Calculated properties

formula & symmetry & case & experimental value & functional & calculated E$_{g}$ [eV] \\
\hline
Rb$_{2}$VSe$_{3}$ & C2/m & - & - & DFT-HSE06 & 2.24 \\
Co$_{8}$Al$_{7}$ & I4/mmm & - & - & DFT-r2SCAN & 0.00 \\
BiRhTi$_{4}$Sn$_{14}$O$_{40}$ & P$\bar{1}$ & - & - & r2SCANh & 1.53 \\
stannite Ag$_{2}$CdGeSe$_{4}$ & - & - & - & HSEsol & 0.81 \\
LiCuZnTe2 & Cm & no spin & - & DFT-HSE06 & 1.70 \\
ZnMoO$_{4}$ (zinc molybdate) & P$\bar{1}$ & - & optical gap = 3.96 eV (roughly, as the cut-off of a 2 mm thickness, at an unstated temperature, by optical transmission, on a single crystal) & DFT-r2SCAN & 3.90 \\
monoclinic Cu2GeS3 & Cc & - & band gap = 1.65 eV (powder, 295 K, quantum-efficiency edge) & r2SCAN+rVV10 & 0.44 \\
SrLaMgSbO$_{6}$ & P2$_{1}$ & - & - & DFT-HSE06 & 5.46 \\
AgAl$_{2}$Br$_{8}$ & C2/m & - & - & DFT-HSE06 & 1.18 \\
Ge$_{2}$O$_{3}$(TeO$_{3}$) & P31m & - & - & G0W0 with spin-orbit coupling & 3.39 \\
AlTe (aluminum monotelluride) & P6$_{3}$/mmc & - & - & DFT-HSE06 & 1.94 \\
MoSi$_{2}$P$_{4}$ & R3m & - & - & DFT-HSE06 & 1.18 \\
beta-thallium triborate & - & - & - & DD-r2SCANH with spin-orbit coupling & 6.49 \\
Ti3VC4 & R-3m & - & - & DFT-r2SCAN & 0.00 \\
CsCa$_{8}$Ga$_{9}$Ta$_{2}$Si$_{6}$TeO$_{42}$ & C2 & - & - & r2SCANh & 4.93 \\
Y$_{2}$Pd$_{2}$O$_{7}$ & Fd$\bar{3}$m & - & - & DFT-HSE06 & 2.69 \\